r²SCAN gives MnOF₂ (P4/mmm, No. 123) a volume of 13 Å³/atom. EAM (force field) predicts that TaTi (Pmma) (2 + 2 superlattice) has a volume of 18 Å³/atom. GGA-PBEsol predicts that ω-Ti has a volume of 16 Å³/atom. In the lab, Ti (P63/mmc) shows a volume of 17.64 Å³/atom (diffraction). r²SCAN gives Ti₆ZnSn (P4/mmm, No. 123) (1 + 1 superlattice) a volume of 17 Å³/atom. SevenNet-0 (machine-learned potential) predicts that NiIn₂ (I4/mcm, No. 140) has a volume of 20 Å³/atom. r²SCAN gives Zn₂Si (Fm-3m, No. 225) a volume of 17 Å³/atom. SevenNet-l3i5 (machine-learned potential) predicts that Hg₂OTe (I-42d, No. 122) (remark: doubtful: it relaxed to a cell whose proportions differ from the given one's by over 8%) has a volume of 26 Å³/atom. GGA-PBEsol gives Sc₂Hf₄AsP (C2/m, No. 12) (2 + 2 superlattice) a volume of 19 Å³/atom. GGA-PBEsol predicts that LaCuAuGe₂ (I-4m2, No. 119) has a volume of 19 Å³/atom. GFN1-xTB (tight binding) gives AgCu2I2Br2 (P-42m) (2 + 2 superlattice) a volume of 31 Å³/atom. PET-MAD-S 1.6 (machine-learned potential) predicts that HfBiSb (P4/nmm, No. 129) (1 + 1 superlattice) has a volume of 26 Å³/atom. PET-OMat-S (machine-learned potential) gives MnCo₃Al₂Ga₂ (P4mm, No. 99) (2 + 2 superlattice) a volume of 12 Å³/atom. r²SCAN predicts that BaLu₂O₂ (I4/mmm, No. 139) has a volume of 27 Å³/atom. r²SCAN gives Sc₂HfZrN₄ (P4/mmm, No. 123) (1 + 1 superlattice) a volume of 12 Å³/atom. PET-OMat-S (machine-learned potential) gives Co₂LiGe (Fm-3m, No. 225) a volume of 11 Å³/atom. When it is measured, the volume is 11.41 Å³/atom (diffraction). PET-OMat-S (machine-learned potential) predicts that HfVFeNi (P4mm, No. 99) has a volume of 14 Å³/atom. r²SCAN gives ordered Sn₀.₅Ge₀.₅O₂ (P-42₁m, No. 113) (2 + 2 superlattice) a volume of 11 Å³/atom. GGA-PBEsol predicts that ordered Zr₀.₅Ti₀.₅Mn₂ (F-43m, No. 216) has a volume of 13 Å³/atom. r²SCAN predicts that TaNbMo₂C₂ (P3m1, No. 156) has a volume of 13 Å³/atom. Tersoff (force field) predicts that ST12 Si has a volume of 19 Å³/atom. Experiment gives Si (Fd-3m) a volume of 20.02 Å³/atom (298 K, diffraction). SOGGA gives Na2SrSeS (P-3m1) (2 + 2 superlattice) a volume of 25 Å³/atom. r²SCAN predicts that Ni₄SnBiSb₂ (Pmm2, No. 25) (1 + 1 superlattice) has a volume of 17 Å³/atom. r²SCAN predicts that Zn₂Sn₂Ge₂P₂BiAs (P1, No. 1) (2 + 2 superlattice) has a volume of 23 Å³/atom. EAM (force field) predicts that Ni₂Pd₂Au (Pmmn, No. 59) (2 + 2 superlattice) has a volume of 14 Å³/atom.